{"formula": "2H-Si0.5Ge0.5", "xc": "r2SCAN", "volume per atom [Å3/atom]": 21.4}
{"formula": "HfSi2C3", "sg": "#44", "xc": "PBE", "volume per atom [Å3/atom]": 12.2}
{"formula": "ordered W0.5Mo0.5S2", "case": "isolated sheet", "xc": "HSE06@PBE", "IP [eV]": 5.98}
{"formula": "cubic zinc(II) sulfide", "xc": "HSE06", "calculated minimum vertical band gap [eV]": 3.392, "measured": "band gap 3.6 eV (β, 0 K)"}
{"formula": "tungstic oxide", "sg": "#221", "case": "biaxially strained by +1% in the (001) plane, cell otherwise fixed", "xc": "r2SCAN", "remark": "without LO-TO splitting", "highest optical phonon frequency at Γ [cm⁻¹]": 578}
{"formula": "Ga3Al3NP5", "sg": "Cm", "case": "+3% uniaxial strain along [010]", "xc": "MACE-MPA-0+D3(BJ) (machine-learned potential)", "volume per atom [Å3/atom]": 18.7}
{"formula": "marcasite-type RuAs2", "sg": "Pnnm", "case": "at 8 GPa", "xc": "r2SCAN", "lowest optical phonon frequency at Γ (imaginary shown as negative) [cm⁻¹]": 138.7}
{"formula": "KLaHf2O6", "sg": "#38", "xc": "MACE-MPA-0 (machine-learned potential)", "volume per atom [Å3/atom]": 14.1}
{"formula": "Mo5B2Si (T2)", "xc": "r2SCAN", "volume per atom [Å3/atom]": 12.6, "measured": "volume 12.46 Å³/atom (diffraction)"}
{"formula": "PtPdCo2Si4", "sg": "#6", "case": "-1% [010] uniaxial strain", "xc": "PBEsol", "remark": "doubtful: it includes the strain energy of another functional's geometry", "strain energy Es [meV/atom]": -0.341}
{"formula": "Fe3Pd5", "sg": "#25", "xc": "PBE", "density [g/cc]": 10.14, "mean distance to the closest neighbouring atom [angstrom]": 2.647, "unit cell dimension a [angstrom]": 2.754, "unit-cell parameter b [angstrom]": 7.468, "lattice constant c [angstrom]": 5.573, "average Pd-site bond length (12 nearest neighbors) [angstrom]": 2.744}
{"formula": "CePd2Si2", "sg": "#139", "case": "under biaxial strain of -0.8% in the (001) plane", "xc": "PBEsol", "electronic density of states at the Fermi level N(EF) [states/eV per atom]": 1.067, "spin polarization around the Fermi energy [%]": 8.76, "maximum local spin moment [Bohr magnetons]": 0.172, "strain energy Es [meV/atom]": 1.178, "half-trace of the in-plane stress tensor (compression negative) [GPa]": -1.279, "measured": "unstrained CePd2Si2 (I4/mmm): ordered moment 0.7 μB (for Ce)"}
{"formula": "Cs2ZnS2", "sg": "#72", "xc": "HSE06@PBE", "calculated VBM–CBM gap [eV]": 4.09}
{"formula": "CdZn5O6", "sg": "#8", "case": "+0.8% [001] uniaxial strain", "xc": "PBEsol", "unit cell dimension a [angstrom]": 12.05, "unit-cell parameter b [angstrom]": 3.274, "lattice constant c [angstrom]": 7.891, "density [g/cc]": 5.912, "mean distance to the closest neighbouring atom [angstrom]": 1.988, "minimum first-shell distance around O [angstrom]": 1.948}
{"formula": "MgCd2SnO4", "sg": "#38", "case": "-2% [010] uniaxial strain", "xc": "LAK", "reciprocal of the direction-averaged inverse hole effective mass [m₀]": 0.627}
{"formula": "ordered Sb2S1.5Se1.5", "sg": "#26", "case": "+2.4% [001] uniaxial strain", "xc": "PBEsol+D3", "reciprocal of the direction-averaged inverse hole effective mass [m₀]": 0.582}
{"formula": "RbSn2N3O12", "sg": "R-3", "xc": "r2SCAN", "average electron effective mass [m₀]": 0.72}
{"formula": "zinc-blende GaBi", "sg": "F-43m", "xc": "MACE-MPA-0 (machine-learned potential)", "remark": "without LO-TO splitting", "highest optical phonon frequency at Γ [cm⁻¹]": 171}
{"formula": "AgCu2Sn", "sg": "#123", "xc": "PBEsol+D3", "remark": "doubtful: it includes the strain energy of another functional's geometry", "E_f [eV/atom]": 0.03}
{"formula": "GdMnIn4", "sg": "Cmcm", "xc": "PBE+U", "maximum local spin moment [Bohr magnetons]": 7.010}
{"formula": "ZrSnS4", "case": "isolated sheet, +3% in-plane uniaxial strain perpendicular to the shortest lattice vector", "xc": "HSE06@PBE", "calculated VBM–CBM gap [eV]": 1.02}
{"formula": "Co2Ag3Ru", "sg": "#10", "xc": "PBE", "density of states within about 0.2 eV of the Fermi energy [states/eV per atom]": 1.024, "spin polarization around the Fermi energy [%]": -54.96, "maximum local spin moment [Bohr magnetons]": 1.672}
{"formula": "Ga3PAs2", "sg": "#156", "case": "-3% [1-100] uniaxial strain", "xc": "PBEsol", "calculated VBM–CBM gap [eV]": 0.56}
{"formula": "Cs2AgSbI6", "sg": "P4/mmm", "case": "at 4 GPa", "xc": "PET-OMat-S (machine-learned potential)", "volume per atom [Å3/atom]": 38.6}
{"formula": "Mn3AlSi", "sg": "#221", "case": "at a pressure of 10 GPa", "xc": "PBE", "magnetization M [μB per atom]": 1.53}
{"formula": "KNbO3", "sg": "P4mm", "xc": "WC", "volume per atom [Å3/atom]": 12.8, "measured": "volume 12.98 Å³/atom (diffraction)"}
{"formula": "ZrSn3Se8", "sg": "#164", "case": "+1.5% [1-100] uniaxial strain", "xc": "SevenNet-l3i5+D3(BJ) (machine-learned potential)", "volume per atom [Å3/atom]": 26.0}
{"formula": "B2 ScAl", "xc": "PBE", "density [g/cc]": 3.102, "mean distance to the closest neighbouring atom [angstrom]": 2.924, "unit cell dimension a [angstrom]": 3.377, "average Al-site bond length (8 nearest neighbors) [angstrom]": 2.924, "measured": "a = 3.388 Å"}
{"formula": "Sr2BiNbO6", "sg": "#87", "case": "at a pressure of 7.5 GPa", "xc": "PBEsol", "unit cell dimension a [angstrom]": 5.724, "lattice constant c [angstrom]": 8.469, "density [g/cc]": 6.860, "mean distance to the closest neighbouring atom [angstrom]": 2.109, "minimum first-shell distance around Sr [angstrom]": 2.535, "largest Sr–ligand distance in the first coordination shell [angstrom]": 2.535}
{"formula": "YAlN2", "sg": "#187", "xc": "LDA", "average electron effective mass [m₀]": 0.17}
{"formula": "lanthanum tritelluride", "case": "isolated sheet", "xc": "PBE", "mean distance to the closest neighbouring atom [angstrom]": 3.200, "thickness between the outermost atoms [angstrom]": 9.570, "unit cell dimension a [angstrom]": 4.430, "average La-site bond length (9 nearest neighbors) [angstrom]": 3.356}
{"formula": "Ba2TiPbO6", "sg": "#38", "case": "under biaxial strain of +0.75% in the (001) plane", "xc": "PBE", "volume per atom [Å3/atom]": 15.3}